Formula & Symmetry & System & Method & Volume per atom [Å3/atom] & expt. \\
\hline
SnWSe$_{5}$ & P1, triclinic & - & r²SCAN+rVV10 & 25.1 & - \\
Ag2Be2SnS5 & P21/c & - & r²SCAN+rVV10 & 19.4 & - \\
Fe2SiO4 & I-42d & - & r²SCAN+U & 11.8 & Fe2SiO4 (Pnma): volume 10.96 Å³/atom (296 K, diffraction) \\
MgBe(SeO$_{4}$)$_{2}$ & P$\bar{4}$, tetragonal & - & DFT (r2SCAN) & 15.2 & - \\
NiCoIr$_{2}$O$_{6}$ & Pmn2$_{1}$, orthorhombic & - & r²SCAN+U & 10.2 & - \\
Mo2CoAs3 & R-3c & - & r²SCAN+rVV10 & 15.7 & - \\
Ti$_{2}$TaC$_{3}$ & Pnma, orthorhombic & - & DFT (r2SCAN) & 10.5 & - \\
GaHf$_{3}$N$_{5}$ & P2$_{1}$/m, monoclinic & - & DFT (r2SCAN) & 12.6 & - \\
VMoC & P4/nmm & - & DFT (r2SCAN) & 11.5 & - \\
MnRuO3(SO4) & P-3 & - & r²SCAN+U+rVV10 & 10.8 & - \\
CaCdO$_{2}$ & P4/mmm, tetragonal & - & DFT (r2SCAN) & 13.3 & - \\
Ba$_{2}$CoAs$_{2}$ & Ibam, orthorhombic & - & DFT (r2SCAN) & 29.9 & - \\
FrRbRaSrBi$_{2}$ & Pmc2$_{1}$, orthorhombic & - & DFT (r2SCAN) & 49.4 & - \\
CuSnP & P6$_{3}$/mmc, hexagonal & - & r²SCAN+rVV10 & 18.6 & - \\
Y$_{2}$Si$_{5}$ & R$\bar{3}$m, rhombohedral & - & DFT (r2SCAN) & 19.6 & - \\
Cr$_{2}$Co$_{4}$P$_{3}$ & Pm, monoclinic & - & DFT (r2SCAN) & 11.2 & - \\
Rh3V2O10 & P42/mnm & - & DFT (r2SCAN) & 10.1 & - \\
CuCoInO$_{4}$ & P$\bar{1}$, triclinic & - & r²SCAN+U & 11.3 & - \\
Y2NiSiO6 & Pca21 & - & r²SCAN+U & 12.1 & - \\
BaHfAg$_{4}$ & Pmma, orthorhombic & - & DFT (r2SCAN) & 24.6 & - \\
NiFe2SiO6 & Pbca & - & r²SCAN+U & 11.0 & - \\
Ru2WO7 & P21/c & - & r²SCAN+rVV10 & 11.4 & - \\
MnCu$_{2}$ & P4/nmm, tetragonal & - & DFT (r2SCAN) & 12.5 & - \\
CoThCl$_{6}$ & C2/c, monoclinic & - & r²SCAN+U+rVV10 & 25.0 & - \\
MgCdZnO3 & Cc & - & DFT (r2SCAN) & 13.1 & - \\
SbSe$_{2}$ & P$\bar{3}$m1, trigonal & no spin & r²SCAN+rVV10 & 26.5 & - \\
ordered CrSn$_{0.5}$Ge$_{0.5}$ & P2$_{1}$/m, monoclinic & - & DFT (r2SCAN) & 17.8 & - \\
Ca$_{2}$ZrO$_{3}$ & P2$_{1}$/m, monoclinic & - & DFT (r2SCAN) & 13.0 & - \\
Ba$_{2}$SrGe$_{2}$ & Pnma, orthorhombic & - & DFT (r2SCAN) & 35.4 & - \\
ScMnInBi$_{3}$ & R3m, rhombohedral & - & r²SCAN+rVV10 & 29.6 & - \\
Y4CoSi2 & Pm & - & DFT (r2SCAN) & 23.1 & - \\
Mn$_{4}$Ga$_{3}$Ge & P4/mmm, tetragonal & - & DFT (r2SCAN) & 14.2 & - \\